ordered Ag2SnSTe1.5Se0.5 [P1, #1] by r²SCAN -> calculated density 5.651 g cm⁻³, average nearest-neighbor distance 2.582 Å, a-axis lattice constant 7.050 Å, length of lattice vector b 7.509 Å, unit-cell parameter c 7.591 Å, mean nearest-neighbour (NN) distance of selenium for a coordination number of 4 2.643 Å
Al2BGaSb4 [Amm2, #38] by r²SCAN -> calculated density 4.891 g cm⁻³, average nearest-neighbor distance 2.488 Å, a-axis lattice constant 4.189 Å, length of lattice vector b 8.405 Å, unit-cell parameter c 11.99 Å, average distance from the Sb site to its first coordination shell 2.543 Å
SnTe [Cmc21, #36] by r2SCAN+rVV10 -> calculated density 6.332 g cm⁻³, average nearest-neighbor distance 2.928 Å, a-axis lattice constant 4.475 Å, length of lattice vector b 12.36 Å, unit-cell parameter c 4.671 Å, average Sn-site bond length (4 nearest neighbors) 3.109 Å [experiment: SnTe (rock salt, Fm-3m): density 6383 kg/m³ (300 K)]
Ag3Cu2V [P4/mmm, #123] by GGA-PBEsol (remark: not the ground state; doubtful) -> calculated density 9.720 g cm⁻³, average nearest-neighbor distance 2.691 Å, a-axis lattice constant 2.691 Å, unit-cell parameter c 11.84 Å, average Ag-site bond length (12 nearest neighbors) 2.724 Å
GaNaO2 [I-42d, #122] by HSE06 -> calculated density 3.962 g cm⁻³, average nearest-neighbor distance 1.971 Å, a-axis lattice constant 5.138 Å, unit-cell parameter c 7.919 Å, average Na-site bond length (4 nearest neighbors) 2.336 Å [experiment: GaNaO2 (β-NaFeO2 type, Pna21): density 3.91 g/cm³]
AgAu2Pd2Sn [P-4m2, #115] by r²SCAN -> calculated density 11.52 g cm⁻³, average nearest-neighbor distance 2.750 Å, a-axis lattice constant 3.888 Å, unit-cell parameter c 7.948 Å, average Pd-site bond length (10 nearest neighbors) 2.989 Å
BiCu2LiS4 [I-42m, #121] by r²SCAN -> calculated density 4.680 g cm⁻³, average nearest-neighbor distance 2.337 Å, a-axis lattice constant 5.504 Å, unit-cell parameter c 11.04 Å, mean nearest-neighbour (NN) distance of copper for a coordination number of 4 2.282 Å, mean nearest-neighbour (NN) distance of lithium for a coordination number of 4 2.420 Å
Na2Ga2SSe3 [R3m] by r2SCAN+D3(BJ) -> calculated density 3.755 g cm⁻³, average nearest-neighbor distance 2.653 Å, a-axis lattice constant 3.722 Å, unit-cell parameter c 50.25 Å, average Na-site bond length (4 nearest neighbors) 2.900 Å
Pt4ZnGe2 [P4/mmm] by r²SCAN -> calculated density 15.04 g cm⁻³, average nearest-neighbor distance 2.620 Å, a-axis lattice constant 3.964 Å, unit-cell parameter c 6.961 Å, average Pt-site bond length (12 nearest neighbors) 2.841 Å
Al5CuY [P4/mmm, #123] by r²SCAN -> calculated density 3.848 g cm⁻³, average nearest-neighbor distance 2.649 Å, a-axis lattice constant 4.256 Å, unit-cell parameter c 6.846 Å, average Cu-site bond length (8 nearest neighbors) 2.521 Å
Ga3Sr [R-3m, #166] by r²SCAN -> calculated density 5.236 g cm⁻³, average nearest-neighbor distance 2.779 Å, a-axis lattice constant 4.278 Å, unit-cell parameter c 17.82 Å, average Ga-site bond length (6 nearest neighbors) 2.785 Å
ordered Cs0.25Rb0.75PbBr3 [Pm, #6] by r²SCAN -> calculated density 4.929 g cm⁻³, average nearest-neighbor distance 3.096 Å, a-axis lattice constant 9.639 Å, length of lattice vector b 4.591 Å, unit-cell parameter c 16.57 Å, conventional-cell β 90.14 degrees
Sc2Te [P-3m1] by r²SCAN -> calculated density 4.535 g cm⁻³, average nearest-neighbor distance 2.907 Å, a-axis lattice constant 3.814 Å, unit-cell parameter c 6.322 Å, average Te-site bond length (6 nearest neighbors) 2.907 Å
AlLaO8Ta2 [Cmmm, #65] by HSE06 -> calculated density 7.297 g cm⁻³, average nearest-neighbor distance 1.971 Å, a-axis lattice constant 6.534 Å, length of lattice vector b 7.161 Å, unit-cell parameter c 6.379 Å, average La-site bond length (6 nearest neighbors) 2.340 Å
LiSi [P3m1, #156] by r2SCAN+D3(BJ) -> calculated density 1.722 g cm⁻³, average nearest-neighbor distance 2.467 Å, a-axis lattice constant 3.765 Å, average distance from the Li site to its first coordination shell 2.595 Å [experiment: LiSi (I41/a): density 1.852 g/cm³]
Cd6SSe3Te2 [P31m, #157] by HSE06 -> calculated density 5.466 g cm⁻³, average nearest-neighbor distance 2.645 Å, a-axis lattice constant 7.642 Å, unit-cell parameter c 7.200 Å, mean nearest-neighbour (NN) distance of tellurium for a coordination number of 4 2.819 Å, mean nearest-neighbour (NN) distance of sulfur for a coordination number of 4 2.551 Å
AgEuFTe [P4/nmm, #129] by GGA-PBEsol -> calculated density 7.990 g cm⁻³, average nearest-neighbor distance 2.683 Å, a-axis lattice constant 4.224 Å, unit-cell parameter c 9.468 Å, average Te-site bond length (4 nearest neighbors) 2.859 Å
Ru4Ti3W [Pmmm, #47] by r²SCAN -> calculated density 10.46 g cm⁻³, average nearest-neighbor distance 2.652 Å, a-axis lattice constant 3.047 Å, length of lattice vector b 4.365 Å, unit-cell parameter c 8.731 Å, average W-site bond length (8 nearest neighbors) 2.673 Å
ordered Sn0.7Si0.3 [R3m, #160] by GGA-PBEsol -> calculated density 5.067 g cm⁻³, average nearest-neighbor distance 2.626 Å, a-axis lattice constant 4.390 Å, unit-cell parameter c 53.92 Å, average Sn-site bond length (4 nearest neighbors) 2.733 Å
Hf2PdSi2 [Immm, #71] by r²SCAN -> calculated density 10.47 g cm⁻³, average nearest-neighbor distance 2.534 Å, a-axis lattice constant 3.792 Å, length of lattice vector b 5.371 Å, unit-cell parameter c 8.090 Å, average Hf-site bond length (15 nearest neighbors) 3.064 Å
Ni2PtTa [I4/mmm, #139] by r²SCAN -> calculated density 15.41 g cm⁻³, average nearest-neighbor distance 2.654 Å, a-axis lattice constant 3.773 Å, unit-cell parameter c 7.469 Å, average Pt-site bond length (12 nearest neighbors) 2.659 Å
C3TiW2 [Cm, #8] by r²SCAN -> calculated density 11.91 g cm⁻³, average nearest-neighbor distance 2.168 Å, a-axis lattice constant 7.546 Å, length of lattice vector b 2.929 Å, unit-cell parameter c 5.859 Å, conventional-cell β 103.5 degrees
LaPRu [P4/nmm, #129] by r²SCAN -> calculated density 6.685 g cm⁻³, average nearest-neighbor distance 2.601 Å, a-axis lattice constant 4.015 Å, unit-cell parameter c 8.349 Å, average La-site bond length (8 nearest neighbors) 3.137 Å
Ge3S2Se2Te2 [P3m1, #156] by r2SCAN+rVV10 -> calculated density 5.501 g cm⁻³, average nearest-neighbor distance 2.576 Å, a-axis lattice constant 3.548 Å, unit-cell parameter c 19.24 Å, average distance from the Ge site to its first coordination shell 2.570 Å
PtSrZn2 [R-3m, #166] by r²SCAN -> calculated density 7.808 g cm⁻³, average nearest-neighbor distance 2.711 Å, a-axis lattice constant 4.358 Å, unit-cell parameter c 16.04 Å, average Zn-site bond length (6 nearest neighbors) 2.629 Å
GaH3 [Immm, #71] by r2SCAN+D3(BJ) -> calculated density 3.348 g cm⁻³, a-axis lattice constant 2.623 Å, unit-cell parameter c 8.045 Å
Ga2GeSe [I-42d, #122] by r²SCAN -> calculated density 5.086 g cm⁻³, average nearest-neighbor distance 2.456 Å, a-axis lattice constant 5.729 Å, unit-cell parameter c 11.58 Å, average Se-site bond length (4 nearest neighbors) 2.563 Å
Fe2LuSi2 [I4/mmm, #139] by GGA-PBEsol -> calculated density 8.129 g cm⁻³, average nearest-neighbor distance 2.385 Å, a-axis lattice constant 3.866 Å, unit-cell parameter c 9.369 Å, average Lu-site bond length (18 nearest neighbors) 3.066 Å [experiment: a = 3.875, c = 9.869 Å (powder X-ray diffraction)]
Co4MnFe3 [Im-3m] by r²SCAN -> calculated density 8.276 g cm⁻³, average nearest-neighbor distance 2.462 Å, a-axis lattice constant 5.686 Å, mean nearest-neighbour (NN) distance of iron for a coordination number of 8 2.462 Å, mean nearest-neighbour (NN) distance of manganese for a coordination number of 8 2.462 Å
Ta2N [P-31m] by r²SCAN -> calculated density 15.67 g cm⁻³, average nearest-neighbor distance 2.147 Å, a-axis lattice constant 5.289 Å, unit-cell parameter c 4.933 Å, average Ta-site bond length (3 nearest neighbors) 2.155 Å [experiment: a = 5.285, c = 4.919 Å (β); Ta2N (hexagonal, P63/mmc): density 15.86 g/cm³ (theoretical (X-ray) density)]
SSe5W2Zr [Cm, #8] by r2SCAN+rVV10 -> calculated density 7.383 g cm⁻³, average nearest-neighbor distance 2.531 Å, a-axis lattice constant 14.25 Å, length of lattice vector b 3.425 Å, unit-cell parameter c 8.731 Å, conventional-cell β 110.8 degrees
TaSb2 [I4/mmm] by r²SCAN -> calculated density 10.97 g cm⁻³, average nearest-neighbor distance 2.980 Å, a-axis lattice constant 3.668 Å, unit-cell parameter c 9.547 Å, average Ta-site bond length (10 nearest neighbors) 3.049 Å